Computed values

| formula | space group | system | measured | method | V/N [Å³ per atom] |
|---|---|---|---|---|---|
| BiAuSCl2 | Cmcm | - | - | r2SCAN+rVV10 | 24 |
| CsFe3Sb5 | P6/mmm, #191 | - | - | r²SCAN | 28 |
| Ag2Te | R3 | - | Ag2Te (P21/c): volume = 22.61 Å³/atom (diffraction) | GGA-PBE | 50 |
| ZnMn4S5 | I-4m2, #119 | - | - | r2SCAN+rVV10 | 21 |
| NaMoO2 | R-3m, #166 | nonmagnetic calculation | - | r²SCAN | 10 |
| ZnTeO3 | Pnma | - | ZnTeO3 (Pbca): volume = 14.46 Å³/atom (diffraction) | r²SCAN | 12 |
| LiCaF3 | Cmcm, #63 | - | - | r2SCAN+rVV10 | 11 |
| UIr2Si2 | P4/nmm, #129 | - | volume = 16.25 Å³/atom (diffraction) | GGA-PBE | 17 |
| TiMoAs | P-62m | - | - | r²SCAN | 15 |
| NaLuF4 | P1, #1 | - | - | r²SCAN | 12 |
| BaCrRuH6 | I41md, #109 | - | - | r²SCAN | 12 |
| Ba3Sn3O8(OH)2 | Pm, #6 | - | - | r2SCAN+rVV10 | 13 |
| Dy2CuO4 | I4/mmm, #139 | - | - | r²SCAN | 12 |
| L10 CrPd | P4/mmm, #123 | - | - | r²SCAN | 15 |
| Ag12Te5S2 | P1, #1 | - | - | GGA-PBE | 24 |
| Eu2MgSiO6 | Fm-3m, #225 | - | - | GGA-PBE | 11 |